Calculated properties

[r2SCAN, of the electrons alone, at long wavelengths] Na₃LiWO₅ [P1̄]: refractive index = 1.791, double refraction = 0.085
[HSE] CaGeP₂S₆ [P2₁]: theoretical smallest direct band-gap energy Eg,dir = 3.07 eV
[GGA-PBE] LaGeBi [Cmcm]: calculated density = 8.06 g/cm³, energy above the convex hull of competing phases = -13 meV atom⁻¹, cohesive energy of the solid = 4.22 eV atom⁻¹, density of states at the Fermi energy = 0.34 per eV per atom
[GGA-PBEsol] NiAs-type NbS: ρ(300 K) = 34 μΩ-cm
[r2SCAN's bands with HSE06+D3's correction to the gap (without spin-orbit coupling)] SnS₂ [Pc], temperature: 300, carriers: holes, doping: 19: theoretical band gap of the band structure used = 1.46 eV
[r2SCAN+rVV10] TlBa₂I₅ [I4/mcm]: volume per atom = 42 Å3/atom
[Boltzmann equation in PET-MAD, on a structure that the potential relaxed and DFT didn't] Cd2Pt3O8 [P63mc], temperature: 300: isotropic average of the lattice thermal conductivity κl at 300 K from MLP-based BTE calculations = 8.78 W/(m K), directionally averaged lattice thermal conductivity κL of the isotopically pure crystal at 300 K from the phonon BTE with an ML potential = 8.90 W/(m K), mean ratio of phonon linewidth to phonon frequency at 300 K from the Boltzmann equation with MLIP force constants = 1.1 %, Γ_4ph/Γ_total of heat-carrying modes (300 K, BTE, ML potential) = 6 %, phonon mean free path at 50% cumulative lattice thermal conductivity at 300 K (BTE, machine-learning potential) = 73.0 nm
[r2SCAN+rVV10] KZnP [P6₃/mmc]: volume per atom = 24 Å3/atom [measured: volume = 24.48 Å³/atom (diffraction)]
[r²SCAN] Na2TaNbS4 [P-6m2]: E_form = -1.4 eV atom⁻¹
[r2SCAN+rVV10] ThBiSb [I4/mmm]: theoretical bandgap = 0.0 eV
[HSE] HgAl2Te4 [I-4]: magnetic moment per atom = 0.0 μB/atom
[isotropic Eliashberg theory in PBEsol] Ba₂Al₂GeSi [P6̄m2]: superconducting Tc within the isotropic approximation to Eliashberg theory = 6.9 K